Simulation summary

[r²SCAN+rVV10] TaMoS2Te2 (space group P3m1) (remark: doubtful: it includes the strain energy of another functional's geometry): enthalpy of formation = -0.69 eV per atom
[GLLB-SC] Mo2S3Te (space group P3m1), -4.5% biaxial strain in the (0001) plane: calculated Eg^dir = 1.214 eV
[PBE] Ta3As5 (space group Pmmm), at 4 GPa: volume = 16.8 A^3/atom
[PET-OMAD-S (machine-learned potential)] zinc metasilicate (space group Ibam): volume = 13.9 A^3/atom; vs expt.: ZnSiO3 (C2/c): volume 11.05 Å³/atom (diffraction)
[PBE] Ta4VN5 (space group P-6m2), +0.8% biaxial strain parallel to (0001): calculated band gap = 0.00 eV
[PBE0@PBE] WSTe (space group R3m): calculated Eg^dir = 2.634 eV
[PET-OMAD-S (machine-learned potential)] AuGa2 (space group Fm-3m): min. optical phonon freq. at Γ (imag. as negative) = 140.5 cm⁻¹
[SevenNet-0 (machine-learned potential)] MgCdSiGeO6 (space group R3): enthalpy of formation = -1.97 eV per atom
[GW (G0W0@PBEsol)] antifluorite dicalcium silicide: calculated band gap = 1.06 eV; vs expt.: Ca2Si (Pnma): band gap 0.9 eV (298 K, from conductivity slope or optical absorption edge, not stated which)
[HSE06@PBE] ordered Ga0.5Al0.5N (space group Pm), -1.2% biaxial strain parallel to (010): calculated band gap = 4.39 eV
[PBEsol] zinc-blende gallium arsenide (space group F-43m), +2% [111] uniaxial strain, lateral dimensions fixed: min. optical phonon freq. at Γ (imag. as negative) = 252.7 cm⁻¹
[r²SCAN+rVV10] rock-salt zinc sulfide (space group Fm-3m) (remark: doubtful: it includes the strain energy of another functional's geometry): E − E(R3m, form 1) = 281.5 meV per atom
[PET-OMat-S+D3(BJ) (machine-learned potential)] HfSSe (space group P3m1), applied [11-20]–[1-100] shear of +1.2%: strain energy per atom = 0.516 meV per atom, shear stress = 0.603 GPa
[PET-OMat-S+D3(BJ) (machine-learned potential)] Sn4GeS5Se5 (space group P3m1), -3% biaxial strain parallel to (0001): volume = 22.9 A^3/atom
[PBE] manganese sulfide (space group P6_3/mmc), uniaxial strain ε = -3.6% along [0001] (remark: doubtful): density of states within about 0.2 eV of the Fermi energy = 0.096 states/eV per atom
[PBEsol] Li2H6SeSO10 (space group P1): calculated band gap = 4.08 eV
[PBEsol] BaSrHf2O6 (space group P4/mmm), -0.8% biaxial strain parallel to (110): average electron effective mass = 0.46 m₀
[SevenNet-l3i5 (machine-learned potential)] rubidium hexafluorophosphate (space group R-3): enthalpy of formation = -2.83 eV per atom
[PBEsol] PdRu (space group P4/mmm), with the lattice vectors of NiRu: density of states within about 0.2 eV of the Fermi energy = 1.173 states/eV per atom, mean carrier speed at the Fermi energy = 5.170 10⁵ m/s, Hill-averaged shear modulus GH = 223.5 GPa, Young's modulus (Voigt–Reuss–Hill average) = 591.0 GPa, stiffness matrix element C11 = 825.6 GPa, stiffness matrix element C12 = 369.5 GPa
[PBE] Hf2GeO6 (space group I4/mmm) (remark: doubtful): density of states within about 0.2 eV of the Fermi energy = 0.013 states/eV per atom
[HSE06@PBE] ordered ZnS0.5Te0.5 (space group P3m1): calculated Eg^dir = 1.110 eV
[PBE] PZT 50/50 (space group P4/mmm): orientationally averaged effective hole mass (harmonic average) = 0.445 m₀
[PBEsol] ScTi6Nb (space group P-6m2), applied [1-100]–[0001] shear of +1.5%: average nearest-neighbor distance = 2.857 Å, shortest Sc–neighbor distance in the first coordination shell = 2.903 Å, longest Sc–neighbour distance in the first coordination sphere = 2.942 Å
[MACE-MPA-0 (machine-learned potential)] Pd2HgNiO4 (space group C2/m) (remark: without LO-TO splitting): highest-frequency Γ mode without LO–TO splitting = 558 cm⁻¹
[AM05] WSSe, sheet, +3% biaxial strain in its plane: min. optical phonon freq. at Γ (imag. as negative) = 191.2 cm⁻¹
[PBE+U] VFe3P4O16 (space group Pm): volume = 12.0 A^3/atom
[PBEsol] Cd2Mg6S7Se (space group Cm): enthalpy of formation = -1.19 eV per atom
[PBEsol] BAl7N8 (space group Cm): average distance from the B site to its 4 nearest neighbors = 1.703 Å
[PBEsol] Pt5PdGe2Si (space group Amm2), +2.4% biaxial strain parallel to (001): density of states within about 0.2 eV of the Fermi energy = 0.214 states/eV per atom, strain energy per atom = 8.650 meV per atom, mean in-plane stress (negative in compression) = 3.797 GPa
[PBE] NiAs-type chromium antimonide (remark: doubtful: a reported test of magnetic order or of stability may not show what is said of it): enthalpy of formation = 0.10 eV per atom; vs expt.: formation enthalpy -5.999 kJ/mol (powder, 298 K, high-temperature direct synthesis calorimetry)
[PET-OMAD-S (machine-learned potential)] wurtzite gallium nitride (space group P6_3mc): volume = 11.4 A^3/atom; vs expt.: volume 11.52 Å³/atom (diffraction)
[GFN1-xTB (tight binding)] CuPt-ordered GaP0.5As0.5: volume = 23.2 A^3/atom